Simulation summary

1. NiAs-type platinum monobismuthide in P6_3/mmc: PET-OMat-S (machine-learned potential) heat of formation -0.3 eV/atom
2. CHf3N4V2 in R-3m: PET-OMat-S (machine-learned potential) (remark: without LO-TO splitting) highest-frequency Γ mode without LO–TO splitting 634 cm^-1
3. Al2AsSb in R3m, (0001) biaxial strain, ε = +0.8%: HSE06@PBE calculated energy band gap 0.9 eV
4. tetrairon nitride (Fe4N) in Pm-3m: vdW-DF-C09 DOS within ~0.2 eV of E_F 1.304 states/eV per atom, near-E_F spin polarization -34.79 %, largest local spin magnetic moment μ_spin 2.906 μ_B; vs lab value: ordered moment = 2 μB (for Fe, face-centre site)
5. AgCu3O2 in R-3m: DFT-PBEsol length of lattice vector a 5.602 Å, mass density 6.643 g cm⁻³, avg. NN distance r_NN 1.887 Å
6. BeCo2Tm2Zn in P2_1/m: DFT-PBE cell volume per atom 16 Å^3/atom
7. anti-Ruddlesden-Popper Ca4Sb2O in I4/mmm: PBE+D3 m_e* 0.22 m_e
8. fcc cobalt monohydride: WC heat of formation 0.0 eV/atom
9. InSr2VO6 in P4/mmm: TPSS (remark: doubtful: it includes the strain energy of another functional's geometry) heat of formation -2.4 eV/atom
10. Hf2RuVO8 in Cmm2: DFT-PBEsol cell volume per atom 11 Å^3/atom
11. NbS2Te2Zr, two-dimensional crystal, in-plane ε_xx = ε_yy = -1.2%: DFT (LDA) work function Φ 5.0 eV
12. AlTa in Cmmm: DFT (LDA) DOS within ~0.2 eV of E_F 0.358 states/eV per atom, mean carrier speed at the Fermi energy 5.605 10⁵ m/s
13. Cr3O8Si in Pmmm, [001] axis strained uniaxially by +0.8%: DFT-PBEsol magnetic moment 0.5 μB per atom
14. CdHg2Te4Zn in Pmm2, +2.4% axial strain along [001] at fixed cross-section: DFT-PBE calculated energy band gap 0.0 eV
15. BrCsI5RbSn in Imm2: PBE+D3(BJ) (remark: doubtful: it includes the strain energy of another functional's geometry) heat of formation -1.3 eV/atom
16. O6Os2Rb β-pyrochlore, [001] axis strained uniaxially by +1.5%: DFT-PBEsol cell volume per atom 15 Å^3/atom; vs lab value: unstrained O6Os2Rb (Fd-3m): volume = 14.37 Å³/atom (300 K, diffraction)